According to DFT-HSE06, orthorhombic perovskite NaTaO$_3$ (space group Pnma) has a mean atomic volume of 11.8 Å3/atom. Experiment gives NaTaO3 (Pnma) a volume of 11.74 Å³/atom (diffraction).
At the r2SCANh level, wolframite-type ScTaO4 (space group P2/c) shows a magnetic moment per atom of 0.00 μB/atom.
According to DFT-r2SCAN, PrTa$_3$O$_9$ (space group P2$_1$/m) has a volumetric mass density of 8.13 g cm⁻³ and a decomposition energy (negative if stable) of -7 meV/atom.
At the DFT-r2SCAN level, Hf$_3$ZnO (space group Cmcm) shows a resistivity ρ at 300 K of 45.9 uOhm cm.